ordered Ge₂.₅Si₀.₅N₄ in R-3m, No. 166, (0001) plane strained biaxially by -1.6% by PET-OMat-S (machine-learned potential) => volume per atom 9.6 Å3/atom
ordered Zn₀.₅Cd₀.₅Sc₂O₄ in F-43m, No. 216 by MACE-MPA-0 (machine-learned potential) => volume per atom 12.8 Å3/atom
Ba3ZrTi2O9 in P4/mmm, +0.5% biaxial strain in the (001) plane by PBEsol => volume per atom 13.4 Å3/atom
NbZrHf₂O₈ in Pmm2, No. 25, -1.2% uniaxial strain parallel to [001] by PBEsol => volume per atom 10.6 Å3/atom
ordered Sn₀.₂₅Si₀.₂₅Ge₀.₅ in R3m, No. 160 by GFN1-xTB (tight binding) => volume per atom 25.5 Å3/atom
β-Si₃N₄, +1.5% uniaxial strain parallel to [0001] by PBE => volume per atom 10.7 Å3/atom [lab value: unstrained Si3N4 (P63/m): volume = 10.39 Å³/atom (150 K, diffraction)]
AgPtRu₂ in P3m1, No. 156, P = 12 GPa by PET-MAD-S 1.6 (machine-learned potential) => volume per atom 14.1 Å3/atom
ZnSc2SiO6 in I4/m by rigid-ion Morse (force field) (remark: doubtful: it relaxed to a cell whose proportions differ from the given one's by over 8%) => volume per atom 10.4 Å3/atom
B4 ZnO by PBEsol => volume per atom 11.9 Å3/atom [lab value: volume = 11.80 Å³/atom (diffraction)]
ordered K₀.₅Li₀.₅TaO₃ in R3, No. 146, (0001) plane strained biaxially by +1.5% by PBEsol => volume per atom 12.6 Å3/atom
NiTa₂P₂ in P6₃/mmc, No. 194 by PBE => volume per atom 14.6 Å3/atom
rock-salt TiN in Fm-3m by LDA => volume per atom 9.1 Å3/atom [lab value: volume = 9.51 Å³/atom (diffraction)]
full-Heusler Pd₂MnGe by PBEsol => volume per atom 14.3 Å3/atom
Co3ZnF8 in P2/m, -3% uniaxial strain along [010] by PBE => volume per atom 12.0 Å3/atom
ordered WS₁.₅Se₀.₅ in P-3m1, No. 164, P-3m1 ordered phase, 5% dissimilar pairs by GFN1-xTB (tight binding) (remark: doubtful: it relaxed to a cell whose proportions differ from the given one's by over 8%) => volume per atom 17.5 Å3/atom
ZnMgNI in R3m, No. 160, P = 12 GPa by PBE+D3(BJ) => volume per atom 14.8 Å3/atom